Ta5N6 (P63/mcm): theory against experiment

Bulk modulus: calculated: r2SCAN meta-GGA 309 GPa; the RPA on the bulk modulus (on r²SCAN's orbitals) 312 GPa; HSE06 hybrid DFT 321 GPa; DFT (PBEsol) 313 GPa | measured: 287 GPa (powder, synchrotron XRD in a diamond anvil cell to 41 GPa)
Volume: calculated: MACE-MPA-0 (machine-learned potential) 11.2 Å³/atom; SevenNet-0 (machine-learned potential) 11.24 Å³/atom; DFT (PBEsol) 10.87 Å³/atom; PET-OMat-S (machine-learned potential) 11.15 Å³/atom; PET-OMAD-S (machine-learned potential) 10.87 Å³/atom; r2SCAN meta-GGA 11.03 Å³/atom; DFT (PBE) 11.2 Å³/atom; PET-MAD-S 1.6 (machine-learned potential) 11.08 Å³/atom | measured: 10.92 Å³/atom (diffraction)
Lattice constant c: calculated: DFT (PBEsol) 10.35 Å; DFT (PBE) 10.45 Å | measured: 10.27 Å (hexagonal, X-ray and neutron diffraction); 10.353 Å (diffraction); 10.426 Å (hexagonal)
Lattice constant a: calculated: DFT (PBE) 5.218 Å; DFT (PBEsol) 5.171 Å | measured: 5.213 Å (hexagonal); 5.16 Å (hexagonal, X-ray and neutron diffraction)